Simulation summary

1. Hg₂Mn₃Se₄Te in Imm2, No. 44: HSE06 maximum spin magnetic moment on a single atom 4.557 μ_B
2. LaCmBr₃Cl₃ in P6̄, No. 174: r2SCAN maximum spin magnetic moment on a single atom 6.539 μ_B
3. CoCuBi in F-43m: r2SCAN maximum spin magnetic moment on a single atom 1.678 μ_B
4. MnS₂ (manganese disulphide) in P3̄m1, No. 164: r2SCAN+rVV10 maximum spin magnetic moment on a single atom 3.164 μ_B [expt.: MnS2 (pyrite, Pa-3): ordered moment 5 μB (for Mn)]
5. Co₃BiO₈ in R3̄m, No. 166, 20 GPa: HSE06 maximum spin magnetic moment on a single atom 0.513 μ_B
6. RbMnSb in P4/nmm: rev-vdW-DF2+SOC maximum spin magnetic moment on a single atom 3.777 μ_B, max. abs. orbital moment on a single atom 0.049 μ_B [expt.: ordered moment 4.22 μB (powder, for Mn, 9.9 K, neutron diffraction)]
7. RaMoF₆ in R3̄m, No. 166, (112̄0)-plane biaxial strain: -2%: PBEsol maximum spin magnetic moment on a single atom 1.668 μ_B, energy relative to the unstrained structure 4.853 meV per atom, average in-plane stress (tensile positive) -2.336 GPa
8. H₄Pb₂CuO₄Br₂ in P4mm, No. 99: TASK maximum spin magnetic moment on a single atom 0.665 μ_B
9. BeMn₃Te₄ in P4̄m2, No. 115, using the BeZn₃Te₄ cell parameters: HSE06 maximum spin magnetic moment on a single atom 4.507 μ_B
10. MnReIr₈ in P4/m, No. 83, ferromagnetic alignment: PBEsol maximum spin magnetic moment on a single atom 2.396 μ_B, density of states N(E) averaged over approximately EF ± 0.4 eV 0.882 states/eV per atom, electron spin polarization in an energy window around EF 0.26 %
11. AmOBr (americium(III) oxybromide), sheet, +1.5% in-plane biaxial strain: TM maximum spin magnetic moment on a single atom 5.982 μ_B
12. MnS (manganous sulfide) in P4₂/mnm, No. 136, 10 GPa: HSE06 maximum spin magnetic moment on a single atom 3.835 μ_B [expt.: MnS (Fm-3m) at ambient pressure: ordered moment 4.54 μB (powder, for Mn, 4.2 K, neutron diffraction)]
13. CuCrS2 in P63/mmc: TASK maximum spin magnetic moment on a single atom 3.268 μ_B [expt.: CuCrS2 (R3m): ordered moment 2.37 μB (for Cr, by neutron diffraction)]
14. NiCo₂HfO₆ in R3, No. 146, (0001)-plane biaxial strain: +2.4%: r2SCAN maximum spin magnetic moment on a single atom 2.809 μ_B, energy relative to the unstrained structure 12.36 meV per atom, average in-plane stress (tensile positive) 8.118 GPa
15. cubic perovskite TlNiF₃: LDA maximum spin magnetic moment on a single atom 1.518 μ_B
16. Sr₃HfTiMnO₉ in P3m1, No. 156, using the Ba₃HfTiMnO₉ cell parameters: HSE06 maximum spin magnetic moment on a single atom 2.982 μ_B
17. Fe₆CN₂ in P3̄1m, No. 162, 15 GPa: HSE06 maximum spin magnetic moment on a single atom 2.424 μ_B
18. BaMnSb₂ in P4/nmm, No. 129, using the SrMnSb₂ cell parameters: HSE06 maximum spin magnetic moment on a single atom 4.413 μ_B [expt.: BaMnSb2 (I4/mmm): ordered moment 3.95 μB (for Mn, at 4 K, by neutron diffraction, on a single crystal)]
19. Li₂InNiF₈ in Cmmm, No. 65, 3 GPa: PBEsol+SOC maximum spin magnetic moment on a single atom 0.791 μ_B, max. abs. orbital moment on a single atom 0.040 μ_B
20. MnBeZn₂S₄ in I4̄2m, No. 121, using the MgBeZn₂S₄ cell parameters: PBEsol maximum spin magnetic moment on a single atom 4.097 μ_B, 50th-percentile optical transition energy 5.981 eV
21. NaCrHfTe₄ in Cm, No. 8, ferromagnetic (010) planes stacked antiferromagnetically: HISS maximum spin magnetic moment on a single atom 3.519 μ_B
22. FeBi₂F₈ in C2/m, No. 12, (001)-plane biaxial strain: +1.5%: r2SCAN0 maximum spin magnetic moment on a single atom 3.634 μ_B
23. Pb2CuWO6 in C2/m: r2SCAN maximum spin magnetic moment on a single atom 0.684 μ_B
24. Pb2MnWO6 in C2/m: HSE06 maximum spin magnetic moment on a single atom 4.564 μ_B
25. Mo₂InGaO₈ in Imm2, No. 44, 7.5 GPa: HSE06 maximum spin magnetic moment on a single atom 1.049 μ_B
26. Gd₂CN₂O₂ in P3̄m1, No. 164, (0001)-plane biaxial strain: +1.5%: DD-RSH-CAM maximum spin magnetic moment on a single atom 6.985 μ_B
27. perovskite ScVO₃, uniaxially strained by -0.5% along [010]: r2SCAN+D3(BJ)-ATM maximum spin magnetic moment on a single atom 1.590 μ_B
28. TiVPtS6 in Cm: r2SCAN+D3(BJ) maximum spin magnetic moment on a single atom 1.195 μ_B
29. MoIn₂SbO₈ in Cmmm, No. 65: HSE06 maximum spin magnetic moment on a single atom 0.885 μ_B
30. MnZr₃O₈ in R3̄m, No. 166, using the MnRh₃O₈ cell parameters: HSE06 maximum spin magnetic moment on a single atom 2.929 μ_B, 50th-percentile optical transition energy 9.400 eV
31. SrLaFeSnO₆ in Pc, No. 7: vdW-DF-cx (remark: not the ground state) maximum spin magnetic moment on a single atom 4.000 μ_B
32. Nd₂CN₂O₂ in P3̄m1, No. 164: PBEsol maximum spin magnetic moment on a single atom 2.831 μ_B